Simulation summary

RbTaF6 (space group Fm-3m), -1% uniaxial strain along [001] by r²SCAN+D3(BJ)-ATM → total (electronic + ionic) dielectric constant 3
BaV₂PdO₈ (space group P-3), +2% isotropic strain within the (11-20) plane by PBEsol → total (electronic + ionic) dielectric constant 14
Rb2ZrBr6 (space group I4/m) by r2SCAN → total (electronic + ionic) dielectric constant 8
MgCd₃S₄ (space group Pmm2) by r2SCAN → total (electronic + ionic) dielectric constant 8
M-type LuTaO₄, -2.4% isotropic strain within the (001) plane by r2SCAN → total (electronic + ionic) dielectric constant 18 [experiment: unstrained LuTaO4 (M'-type fergusonite, P2/a, P2/c): static permittivity 16.2 (ceramic, 300 K, infrared reflectivity fit)]
MgZn₇S₈ (space group P3m1) by PBEsol → total (electronic + ionic) dielectric constant 9
CsRb₂Au₃Sb₂ (space group R-3m), at the lattice parameters of CsRb₂Au₃As₂ by r2SCAN → total (electronic + ionic) dielectric constant 12
Bi₅SbWO₁₂ (space group P1), +4.5% biaxial strain parallel to (010), zero out-of-plane strain by r2SCAN → total (electronic + ionic) dielectric constant 33
Al₂Ga₃N₃O₃ (space group Pmm2) by r²SCAN+D3(BJ) → total (electronic + ionic) dielectric constant 9
CsLuS2 (space group P63/mmc) by r2SCAN → total (electronic + ionic) dielectric constant 11
Rb₂Li₂TeSe (space group Imma), -1% strain applied along the [001] axis by r2SCAN → total (electronic + ionic) dielectric constant 8
NaHI₂ (space group I4/mcm) by r2SCAN → total (electronic + ionic) dielectric constant 27
CsK₃SSe (space group R3m) by PBEsol → total (electronic + ionic) dielectric constant 7
Mg₄TeS₃ (space group Cm) by PBEsol → total (electronic + ionic) dielectric constant 7
CsKAuP (space group P21/m) by PBEsol (remark: doubtful) → total (electronic + ionic) dielectric constant 14
Ga5AlN6 (space group Cmmm), +2% biaxial strain in the (001) plane, other dimensions held by r2SCAN → total (electronic + ionic) dielectric constant 76
Na₂InAlSe₂S₂ (space group C2) by r2SCAN → total (electronic + ionic) dielectric constant 8
Ir4P4Te3S (space group R3) by PBEsol → total (electronic + ionic) dielectric constant 23
Cs2Cd2SSe2 (space group C2/m), on the lattice of Rb2Cd2SSe2 by PBEsol → total (electronic + ionic) dielectric constant 12
MgSe (space group R3m) by r2SCAN → total (electronic + ionic) dielectric constant 7
RbTlI₂ (space group R3m) by r2SCAN → total (electronic + ionic) dielectric constant 9
CsInCl2 (space group C2/c) by PBEsol → total (electronic + ionic) dielectric constant 12
AlGaO₂ (space group Imm2) by r2SCAN → total (electronic + ionic) dielectric constant 10
Be₃ZnSe₄ (space group P-43m), 12 GPa by PBEsol → total (electronic + ionic) dielectric constant 8